Calculated properties

ZrSn2O6 [Pnnm] by r²SCAN -> formation energy -2.5 eV per atom
HfSi2As2S2 [P-3m1], temperature: 300 by HSE06+D3 -> c-axis κl at T = 300 K obtained by solving the BTE at the HSE06 level 2.10 W/m·K
Ru2ZrGe [Fm-3m] by HSE06 with spin-orbit coupling where it matters, at 300 K -> n-type DOS effective mass md* at the HSE06 level 4.29 m₀
GaSi4As [P63mc] by r²SCAN+rVV10 -> total magnetic moment per atom 0.0 μ_B/atom
Y11Fe12C18 [I-43m] by r²SCAN -> V/N 13 Å³ per atom
Fe3Ni [P4/mmm], (001) surface by r²SCAN -> γ_surf 2.5 J/m²
Sr3Co(CN)3 [P63/m] by r²SCAN -> formation energy -0.7 eV per atom
ordered In0.5Ga0.5F3 [R-3] by DD-r²SCANH with spin-orbit coupling -> smallest vertical gap relative to the band gap Eg, both from DD-r2SCANH 0.07 eV
Zr2Co2SnTe [P-4m2] by r²SCAN+rVV10 -> total magnetic moment per atom 0.0 μ_B/atom
Hg2WO4 [C2/c], temperature: 600, bands: hse06, carriers: holes, doping: 19 by strained cells' levels (r²SCAN, without spin-orbit coupling) -> deformation potential constant for holes 4.1 eV
yttrium oxybromide [P4/nmm] by r²SCAN -> shear modulus of elasticity 23 GPa, Young modulus 56 GPa
CdAl4P4S [I-4] by r²SCAN -> total magnetic moment per atom 0.0 μ_B/atom
ScGaTi4Nb2O16 [P2] by HSE -> computed energy band gap 4.0 eV
PbTiO3 [Cmcm] by HSE06, of the electrons alone, at long wavelengths -> optical index n 2.516, refractive index anisotropy (Δn) 0.099 [expt.: PbTiO3 (P4mm): refractive index = 2.668 (ceramic, at 633 nm, 300 K, ellipsometry)]
AgGaSeS [Cc] by r²SCAN -> mass density 5.19 g/cc, energy above the convex hull of competing phases 3 meV per atom, cohesive energy (E_coh) 3.38 eV per atom
Cu2In3Sn [R3m] by r²SCAN -> V/N 21 Å³ per atom
zirconium molybdate [P-3m1], (0001) surface by r²SCAN -> E_vac − E_VBM 9.2 eV
NaSrCaGeN3 [C2/c] by r²SCAN -> V/N 15 Å³ per atom
LiCuB3N3I2 [P21], no spin by r²SCAN+rVV10 -> mass density 3.79 g/cc, cohesive energy (E_coh) 5.33 eV per atom
ordered W0.25Mo0.75 [Fm-3m] by r²SCAN -> charge-current spin polarization Pj (majority spin positive) 0.00 %, minimum directional plasma frequency 7.37 eV, maximum directional plasma frequency ωp,max 7.37 eV, resistivity–mean free path product 7.8 10⁻¹⁶ Ω m², product of bulk resistivity and mean free path along the most favourable axis 7.8 10⁻¹⁶ Ω m², ρ0λ along the worst transport axis 7.8 10⁻¹⁶ Ω m²
CaMnSiS4 [C2/c] by r²SCAN -> max. atomic moment 4.23 μ_B, saturation magnetisation μ_0M_s 0.00 T, magnetic energy difference ΔE = E_other − EFM (lowest-energy other order) -12.1 meV per magnetic atom
ZnSb2O4 [P42/mbc], temperature: 900, bands: hse06, carriers: electrons, doping: 19 by AMSET without the carriers' screening of phonons (r²SCAN's bands fitted to HSE06's, with spin-orbit coupling) -> n-type Seebeck coefficient S (10¹⁹ cm⁻³, 900 K, AMSET) -544 μV K⁻¹, peak n-type thermoelectric power factor S²σ at 900 K from AMSET 4.5 μW/(cm K²), peak n-type thermoelectric power factor S²σ at 900 K along the most favorable axis, from AMSET 11.3 μW/(cm K²), best-to-worst-axis S²σ ratio at 900 K from AMSET, at the electron concentration that maximizes the best-axis S²σ 9.6, ZT at optimal n-type doping (T = 900 K, assumed κL) 0.32
MgIn2GeN4 [I-4] by r²SCAN+rVV10 -> formation energy -0.4 eV per atom
Hg2Se [Cmcm], (100) surface by r²SCAN+D4 -> E_vac − E_VBM 5.7 eV
hafnium pyrophosphate [P-1] by r²SCAN -> formation energy -2.9 eV per atom
La2BiO2 [I4/mmm] by r²SCAN -> formation energy -2.9 eV per atom
Ca4CrTiV2O12 [P-1] by HSE06, on the structure from r²SCAN+U, of the electrons alone, at long wavelengths -> optical index n 2.385, refractive index anisotropy (Δn) 0.036
NaSrHgBi [P42/mmc] by perturbation theory (r²SCAN) -> optical dielectric constant (AMSET input) 22.5
BeZn2GeP2Se2 [Pmc21], temperature: 300 by Boltzmann equation in PET-MAD, on a structure that the potential relaxed and DFT didn't -> relative coherence contribution to the lattice thermal conductivity at 300 K (BTE, machine-learned potential) 0.66 %, MLIP-BTE ratio of four-phonon to total scattering for heat-conducting modes at T = 300 K 7.1 %, mean free path above which phonons carry half of the heat at 300 K (Boltzmann transport, machine-learned potential) 208.3 nm, κ_lat (a axis, 300 K, MLIP-BTE) 24.99 W/m·K, lattice thermal conductivity along the b axis at 300 K from the Boltzmann transport equation with a machine-learning potential 16.93 W/m·K, phonon thermal conductivity along the c axis at 300 K from the BTE with an ML potential 22.79 W/m·K
Sc6O5N [C2/m], spin-orbit: if heavy by isotropic Eliashberg theory in r²SCAN -> r2SCAN superconducting transition temperature from isotropic Eliashberg theory including any spin-orbit correction 3.2 K
Sc6Fe16Ga7As [Fm-3m] by r²SCAN -> V/N 15 Å³ per atom
BeZnSnGeAs4 [I-4] by r²SCAN -> total magnetic moment per atom 0.0 μ_B/atom